Simulation summary

## K2ZnGe2O6 (space group C222_1, No. 20), start: r²SCAN
G0W0@r2SCAN results
smallest direct quasiparticle gap from G0W0 on top of r2SCAN: 6.00 eV
minimum direct gap minus fundamental gap from G0W0 on top of r2SCAN: 0.00 eV

## gamma-Cu9Al4
r2SCAN results
compression modulus: 148 GPa

## Ti3TaC (space group C2/m, No. 12)
r2SCAN results
compression modulus: 163 GPa

## HfGe2O6 (space group C2/c), (110) surface
r2SCAN results
E_surf: 0.91 J m-2

## L21 Ni2TiIn, (110) surface, no spin
r2SCAN results
E_vac − EF: 4.40 eV

## defect chalcopyrite HgAl2Te4, point defect Zn_Al
the study of a defect (r2SCAN+rVV10, along one configuration coordinate) results
defect emission linewidth (FWHM) at T = 300 K: 0.304 eV
Huang–Rhys parameter S of the defect center: 19.2

## CeRhSb (space group Pnma, No. 62)
r2SCAN results
mean atomic volume: 22.6 A^3/atom
measured: volume 22.42 Å³/atom (293 K, diffraction)

## CaGa10O16 (space group R3m)
r2SCAN results
mean atomic volume: 10.8 A^3/atom